{"formula": "Ga2AuLa", "sg": "R-3m, No. 166", "xc": "HSE03", "calculated electronic band gap [eV]": 0.00}
{"formula": "α-lithium oxide", "case": "[001] axis strained uniaxially by -0.5%", "xc": "GGA-PBEsol", "calculated electronic band gap [eV]": 4.84, "observed": "unstrained Li2O (Fm-3m): band gap = 8.0 eV (single crystal)"}
{"formula": "IrCo3Sc2", "sg": "R-3m, No. 166", "xc": "HSE", "calculated electronic band gap [eV]": 0.00}
{"formula": "AlCuSeS", "sg": "Cm, No. 8", "xc": "r2SCAN+SOC", "calculated electronic band gap [eV]": 0.00}
{"formula": "SnS2 (tin disulfide)", "sg": "P21, No. 4", "xc": "HSE", "calculated electronic band gap [eV]": 2.63, "observed": "SnS2 (CdI2 type, berndtite, P-3m1): band gap = 2.2 eV"}
{"formula": "MgCa2Ba", "sg": "Fm-3m, No. 225", "xc": "rev-vdW-DF2", "calculated electronic band gap [eV]": 0.00}
{"formula": "HfPdAl2", "sg": "P4/mmm", "xc": "PBEsol+DMFT", "calculated electronic band gap [eV]": 0.00}
{"formula": "ordered MoGe0.25Si1.75", "sg": "Pmm2, No. 25", "xc": "SCAN", "calculated electronic band gap [eV]": 0.00}
{"formula": "ordered AlP0.5As0.5", "sg": "P3m1, No. 156", "case": "ε_biax = +2.4% in the (0001) plane, all other strains zero", "xc": "GGA-PBEsol", "calculated electronic band gap [eV]": 1.56}
{"formula": "HfS2 (hafnium disulfide)", "sg": "R-3m, No. 166", "case": "uniaxial ε_[0001] = +1%, ε⊥ = 0", "xc": "GW (G₀W₀@r2SCAN)", "remark": "doubtful: the step to a band edge, which was taken from another method's bands, may not hold here", "calculated electronic band gap [eV]": 2.23, "observed": "unstrained HfS2 (1T octahedral layered, P-3m1): band gap = 1.96 eV"}
{"formula": "ordered Cd0.2Hg0.8Se0.2Te0.8", "sg": "R3m, No. 160", "case": "(11-20)-plane biaxial strain: +1.5%", "xc": "HSE", "calculated electronic band gap [eV]": 0.00}
{"formula": "Ba2Mn2FeCoP4", "sg": "C222", "xc": "DFT-LDA", "calculated electronic band gap [eV]": 0.00}
{"formula": "GaYH6", "sg": "R-3m, No. 166", "case": "(0001)-plane biaxial strain: +1%", "xc": "r²SCAN", "calculated electronic band gap [eV]": 0.00}
{"formula": "TiW2SiC4", "sg": "P3m1, No. 156", "case": "(0001)-plane biaxial strain: -1%", "xc": "PBEsol+DMFT", "calculated electronic band gap [eV]": 0.00}
{"formula": "HfZn6O8", "sg": "Fm-3m, No. 225", "xc": "B1WC", "calculated electronic band gap [eV]": 2.65}
{"formula": "Al3LuO6", "sg": "R3, No. 146", "xc": "DD-RSH-CAM", "calculated electronic band gap [eV]": 8.78}